First-principles data

Sc2S2Se (Immm) was studied in PBEsol, where its effective mass of electrons equals 0.42 m₀. Within HSE06, tetragonal pentatungsten trisilicide (at 6 GPa) is found to have a volume per atom of 13.9 Å³ per atom. Within LDA, K3NaAg2SbBi (Imm2) (remark: doubtful: it includes the strain energy of another functional's geometry) is found to have a relative energy vs. the Pm ordering with 48% heteroatomic pairs of 0.547 meV atom⁻¹. Within optB88-vdW, monoclinic LaInSe₂ (Pm) is found to have a volume per atom of 27.3 Å³ per atom. orthorhombic Ca₄PbBi₂O₂ (Pmm2) was studied in SevenNet-0+D3(BJ) (machine-learned potential) (remark: without LO-TO splitting), where its top zone-centre optical mode equals 370 cm-1. monoclinic HfZr₂PdNi₃P₄ (Pm) was studied in HSE06, where its calculated Eg equals 0.00 eV. Within PBEsol, cubic CrMn₂Cu (Fm-3m) (remark: doubtful) is found to have a minimum optical phonon frequency ω_min at the Γ point (imaginary modes negative) of 207.0 cm-1. Within PBEsol, rorisite (CaFCl) (P4/nmm) (+1.2% biaxial strain in the (001) plane) is found to have an energy relative to the unstrained structure of 1.172 meV atom⁻¹ and a mean in-plane stress σ∥ (positive = tensile) of 0.939 GPa. tetragonal MnFeGe₂ (P4/mmm) (P4/mmm order with 67% unlike pairs) was studied in PBEsol, where its total magnetic moment per atom equals 0.16 μB/atom. Within r2SCAN+rVV10, rhombohedral MgNb₂C (R3m) is found to have a volume per atom of 15.9 Å³ per atom. trigonal rubidium lithium molybdate (P31c) (+1% biaxial strain in the (0001) plane, other dimensions held) was studied in PBEsol, where its energy relative to the unstrained structure equals 0.230 meV atom⁻¹ and its mean in-plane stress σ∥ (positive = tensile) equals 0.503 GPa. Within rMS-RPBEl, rhombohedral Ti₃Co₄Cu (R-3m) is found to have a volume per atom of 12.3 Å³ per atom. orthorhombic BaSnO₂ (Pmmn) was studied in HSE06, where its calculated minimum direct band gap equals 2.167 eV and its median optical excitation energy equals 6.610 eV. Within MVS, tetragonal Rb₂Cd₂SbBi (P4mm) is found to have a calculated minimum direct band gap of 0.468 eV. In the lab, unstrained PbO (P4/nmm) shows a smallest direct gap of 2.84 eV (300 K, optical absorption). Within HSE06, massicot (lead(II) oxide) (+3.6% biaxial strain in the (100) plane) is found to have a calculated minimum direct band gap of 3.274 eV. Within PBEsol, monoclinic CoNi₄Cu₃ (P2/m) (+2% biaxial strain in the (001) plane) is found to have an electronic density of states near the Fermi level (within about 0.2 eV) of 1.149 states/eV per atom, a spin polarization near EF of -61.07 %, a maximum local spin moment of 1.763 μ_B, an energy relative to the unstrained structure of 10.17 meV atom⁻¹ and a mean in-plane stress σ∥ (positive = tensile) of 7.300 GPa.